NaKO [No. 129] was studied in r²SCAN+U, where its formation energy from the elements equals -1.31 eV atom⁻¹.
Within r²SCAN+rVV10, WTi2O7 [No. 11] is found to have a ρ_calc of 5.57 g/cm^3, a signed distance to the hull of all other phases (positive above) of 50 meV/atom and a cohesive energy E_c of 6.73 eV atom⁻¹.
SbCNCl6 [No. 8] was studied in r²SCAN+D4, where its formation energy from the elements equals -0.49 eV atom⁻¹.
tetrarooseveltite (BiAsO4) was studied in DFT-HSE06, where its volume per atom equals 12.6 Å^3/atom. Experimentally, it has a volume of 12.58 Å³/atom (diffraction).